First-principles data

When the BeHgZnS₃ (100) surface (space group Imm2) (3.7 Å film) is calculated with DFT (r2SCAN), the calculated minimum direct band gap is 2.177 eV.
We ran hybrid DFT (HSE06) on the (110) surface of LiCdBO3 (space group P-1) (8.8 Å film) and found that its calculated minimum direct band gap is 3.948 eV.
When the SrP₂ (001) surface (space group P2₁/c) (5.9 Å film) is calculated with sX-LDA, the calculated minimum direct band gap is 0.628 eV. Experiment gives bulk SrP2 (P21/c) a smallest direct gap of 1.5 eV (UV-vis spectroscopy).
We ran DFT (r2SCAN) on the (100) surface of Cd3Zn2SeTe4 (space group Imm2) (8.8 Å film) and found that its calculated minimum direct band gap is 1.852 eV.
We ran hybrid DFT (HSE06) on the (11-20) surface of Ge2HfTiO6 (space group R3m) (5.6 Å film) and found that its calculated minimum direct band gap is 3.929 eV.
When the yttrium tantalate (110) surface (space group I4₁md) (4.9 Å film) is calculated with hybrid DFT (HSE06), the calculated minimum direct band gap is 5.947 eV. When bulk YTaO4 (C2/c) is measured, the optical gap is 5.0 eV (single crystal, absorption edge from Tauc plots of polarized transmittance).
We ran HISS on the ZnAlPS (112̄0) surface (space group R3m) (13.4 Å film) and found that its calculated minimum direct band gap is 3.143 eV.
We ran N12-SX on the ordered Hg₀.₅Zn₀.₅Se₀.₅Te₀.₅ (100) surface (space group Pmn2₁) (8.5 Å film) and found that its calculated minimum direct band gap is 1.870 eV.
We ran sX-LDA on the (010) surface of CsHgFCl2 (space group P21/m) (9.0 Å film) (remark: doubtful: the cells may differ in a second way, such as a distortion that only some of them made, so their differences needn't come from the stated change) and found that its calculated minimum direct band gap is 3.960 eV.
When the Ca₃Cu₂O₅ (010) surface (space group Immm) (7.6 Å film) is calculated with r2SCAN+D4 (remark: doubtful: the gap is so narrow that the bands may be crossed or inverted), the calculated minimum direct band gap is 0.081 eV.
When a nanosheet of Bi₂S₂Se (space group R3̄m) (1 layer) is calculated with DFT-LDA, the calculated minimum direct band gap is 1.469 eV.
We ran hybrid DFT (HSE06) on the YWN₃ (001) surface (space group Cmcm) (12.0 Å film) and found that its calculated minimum direct band gap is 2.814 eV.
When the GaAl₂N₃ (101̄0) surface (space group P31m) (14.1 Å film) is calculated with sX-LDA, the calculated minimum direct band gap is 3.514 eV. Experiment gives GaAl2N3 (alloy, P63mc) a band gap of 4.87 eV (film, optical transmittance and reflectance).
When the lanthanum titanium trioxide (001) surface (space group C2/m) (17.5 Å film) is calculated with hybrid DFT (HSE06) (remark: doubtful: the gap is so narrow that the bands may be crossed or inverted), the calculated minimum direct band gap is 0.262 eV. Experimentally, bulk LaTiO3 (Pnma) has a band gap of 0.2 eV (300 K, optical conductivity).
We ran HISS on the ordered Cd₀.₆Zn₀.₄Se₀.₄Te₀.₆ (112̄0) surface (space group R3m) (8.7 Å film) and found that its calculated minimum direct band gap is 2.553 eV.
We ran HISS on the ordered Hg₀.₄Zn₀.₆Se₀.₂Te₀.₈ (112̄0) surface (space group R3m) (4.4 Å film) and found that its calculated minimum direct band gap is 2.810 eV.
We ran hybrid DFT (HSE06) on a (100) film of CaAl2Se4 (about 7 Å thick (on the ordered crystal's own axes), with Te for the outermost Se) and found that its calculated minimum direct band gap is 3.347 eV.
When the ordered Sn₀.₄Ge₀.₆Se₀.₂Te₀.₈ (112̄0) surface (space group R3m) (4.3 Å film) is calculated with hybrid DFT (HSE06), the calculated minimum direct band gap is 1.399 eV.
We ran sX-LDA on the (100) surface of CaAl2Te4 (space group I422) (4.0 Å film) and found that its calculated minimum direct band gap is 2.443 eV.
When the Mg₆SSe₅ (010) surface (space group C2/m) (5.7 Å film) is calculated with hybrid DFT (HSE06), the calculated minimum direct band gap is 1.080 eV.
When Sc₂TiO₅ (space group Cmcm) is calculated with r2SCAN+D3(BJ), the calculated minimum direct band gap is 3.744 eV.
We ran N12 on the (11-20) surface of Hg3ZnTe4 (space group R3m) (4.5 Å film) and found that its calculated minimum direct band gap is 1.538 eV.
When the Rb₂HOBr (100) surface (space group P2₁/m) (13.1 Å film) is calculated with HISS, the calculated minimum direct band gap is 5.267 eV.
When PoBiBr (space group P3m1) is calculated with HSE06+D3(BJ), the calculated minimum direct band gap is 1.179 eV and the hole effective mass mh* harmonically averaged over directions is 0.816 m₀.
When the SrRh₂O₆ (112̄0) surface (space group P3̄1m) (5.2 Å film) is calculated with hybrid DFT (HSE06), the calculated minimum direct band gap is 2.029 eV and the largest local spin magnetic moment μ_spin is 0.000 μ_B.
When a nanosheet of uranyl fluoride (space group R3̄m) (4 layers) is calculated with HISS+SOC, the calculated minimum direct band gap is 5.950 eV.
We ran sX-LDA on the (010) surface of LiSrAs (space group Pnma) (11.2 Å film) and found that its calculated minimum direct band gap is 1.208 eV.
When the (101) surface of Cs2PoCl2Br4 (space group I4/mmm) (6.3 Å film) is calculated with HISS+SOC, the calculated minimum direct band gap is 3.101 eV.
When a sheet of YTeBr (space group Pmmn) (1 layer) is calculated with HSE03, the calculated minimum direct band gap is 2.140 eV.
When the ordered Mg₀.₂₅Cd₀.₂₅Hg₀.₅Te (112̄0) surface (space group R3m) (6.9 Å film) is calculated with HSE12, the calculated minimum direct band gap is 2.146 eV.
When the (110) surface of SnPo (space group F-43m) (7.6 Å film) is calculated with HSE12, the calculated minimum direct band gap is 1.234 eV.
We ran rVV10 on TeSe₂ (space group C2) (remark: doubtful: it relaxed to a cell whose proportions differ from the given one's by over 8%) and found that its calculated minimum direct band gap is 0.386 eV.